Task: estimate the DFT-PBEsol result for Li7BiO6 (R3) (remark: doubtful).
Answer: hole effective mass (harmonic mean over directions) 3.362 mₑ

Q: What does DFT (LDA) give for YSc2N3 (Cmcm) (under uniaxial strain of -2.25% in the [010] direction, other dimensions fixed)?
A: The hole effective mass (harmonic mean over directions) is 0.337 mₑ.

Task: estimate the DFT (LDA) result for zirconium germanate (Pmn2_1).
Answer: hole effective mass (harmonic mean over directions) 1.782 mₑ

Task: estimate the DFT-PBE result for rhombohedral lanthanum ferrite.
Answer: hole effective mass (harmonic mean over directions) 0.630 mₑ and max. atomic spin moment ms 3.904 μ_B
In the lab, LaFeO3 (orthorhombic perovskite, Pnma) shows an ordered moment of 4.6 μB (for Fe).

Task: estimate the revTPSS result for zinc blende copper(I) bromide.
Answer: hole effective mass (harmonic mean over directions) 0.503 mₑ
Experiment gives CuBr (F-43m) a hole mass of 1.4 m_e (from emission band temperature shift, exciton-electron collision emission).

Q: What does DFT-PBE give for LaSO (Cmce) (-0.75% uniaxial deformation along [100]) (remark: doubtful)?
A: The hole effective mass (harmonic mean over directions) is 0.935 mₑ.

Q: What does DFT-PBEsol give for CaTi2GeO6 (Fm-3m) (remark: doubtful)?
A: The hole effective mass (harmonic mean over directions) is 1.250 mₑ.

Q: What does GLLB-SC give for TiSn3S7Te (R3m)?
A: The hole effective mass (harmonic mean over directions) is 0.860 mₑ.

Task: estimate the DFT (LDA) result for LaLuAl2O6 (R32).
Answer: hole effective mass (harmonic mean over directions) 0.925 mₑ

Task: estimate the PBE+D3(BJ) result for Al2AsSb (P3m1) (-1% uniaxial deformation along [0001]).
Answer: hole effective mass (harmonic mean over directions) 0.242 mₑ, elastic strain energy 0.948 meV atom⁻¹ and uniaxial stress (+ tensile, − compressive) -1.180 GPa

Task: estimate the PBE+D3(BJ) result for CaTiO2Cl2 (Pmm2) (remark: doubtful).
Answer: hole effective mass (harmonic mean over directions) 1.825 mₑ

Task: estimate the DFT (LDA) result for ScGe2TaO6 (Fm-3m) (remark: doubtful).
Answer: hole effective mass (harmonic mean over directions) 1.534 mₑ

Q: What does rev-vdW-DF2 give for Cu8O2SeS (F-43m)?
A: The hole effective mass (harmonic mean over directions) is 0.383 mₑ.

Task: estimate the DFT-PBEsol result for B-tantalum pentoxide (C2/c) (under biaxial strain of +0.75% in the (010) plane).
Answer: hole effective mass (harmonic mean over directions) 3.154 mₑ, elastic strain energy 0.882 meV atom⁻¹ and mean in-plane stress σ∥ (positive = tensile) 1.993 GPa

Q: What does optB88-vdW give for hafnium tetrachloride (P2/c) (-2% uniaxial deformation along [001]) (remark: doubtful)?
A: The hole effective mass (harmonic mean over directions) is 1.833 mₑ.

Task: estimate the rev-vdW-DF2 result for SnGe3Se3Te (Pm).
Answer: hole effective mass (harmonic mean over directions) 0.351 mₑ